Computed values

compound  system  method  atomic volume [Å3/atom]  measured
1T-HfS2  -3% (0001) biaxial strain  PET-OMAD-S+D3(BJ) (machine-learned potential)  19.3  -
rock-salt CsCl  -  r2SCAN  42.9  volume 43.24 Å³/atom (diffraction)